DFT results

Q: What does DD-r²SCANH give for the neutral V_Se defect (site 1 of 3) in MgNa4Se6Si2 (#5) (26-atom cell)?
A: The calculated maximum bandgap in the neighbourhood of the Fermi energy is 3.482 eV and the calculated E_LUMO − E_HOMO is 3.482 eV.
Experimentally, undoped MgNa4Se6Si2 (C2) has a band gap of 2.85 eV (UV-vis-NIR diffuse reflectance).